Simulation summary

## K2CoS2 (Ibam), Rb substituting for K, 1 in 12
r²SCAN results
remark: not the ground state
calculated widest gap near the Fermi level: 0.837 eV
calculated gap between filled and empty levels: 0.837 eV

## tetragonal Ag2CdSnTe4 (I-42m, #121)
HSE06 results
calculated widest gap near the Fermi level: 0.586 eV
calculated gap between filled and empty levels: 0.586 eV

## r-BN, Si_N defect, 1 out of 32
HSE06 results
calculated widest gap near the Fermi level: 1.890 eV
calculated gap between filled and empty levels: 1.765 eV
net spin moment of the cell: 1 μB
largest spin moment on one atom: 0.192 μB
experiment: undoped BN (3-layer polytype, R3m): optical gap = 5.95 eV (8 K, micro-photoluminescence)

## orthorhombic Pb7S5SeTe (Imm2, #44)
HSE06 results
calculated widest gap near the Fermi level: 0.627 eV
calculated gap between filled and empty levels: 0.627 eV